DFT results

HgBiAs (R3m, No. 160) by r2SCAN (remark: doubtful: it relaxed to a cell whose proportions differ from the given one's by over 8%) -> formation energy from the elements 0.05 eV atom⁻¹
HfZrSiGeSe<sub>8</sub> (P2, No. 3), 2/2 superlattice by PET-OMAD-S (machine-learned potential) -> formation energy from the elements -0.69 eV atom⁻¹
In2H2SeS (P-1), 2 + 2 superlattice by rev-vdW-DF2 -> formation energy from the elements -0.34 eV atom⁻¹
lautite (CuAsS) (Pnma) by LAK (remark: doubtful: it includes the strain energy of another functional's geometry) -> formation energy from the elements -0.30 eV atom⁻¹ [observed: formation enthalpy = -64.11 kJ/mol (298 K, EMF with Cu+ solid electrolyte)]
Pd2Si (Fm-3m) by PBEsol -> formation energy from the elements -0.66 eV atom⁻¹ [observed: Pd2Si (P-62m): formation enthalpy = -240 kJ/mol (298 K)]
BaSrGa<sub>6</sub>Al<sub>2</sub> (P4mm, No. 99), 1/1 superlattice by PBEsol -> formation energy from the elements -0.40 eV atom⁻¹
Sr2AgPdAu8 (P-6m2), 2 + 2 superlattice by MS-B86bl (remark: doubtful: it includes the strain energy of another functional's geometry) -> formation energy from the elements -0.48 eV atom⁻¹
Ta<sub>2</sub>WAl (P4/mmm, No. 123) by PET-OMat-S (machine-learned potential) -> formation energy from the elements -0.12 eV atom⁻¹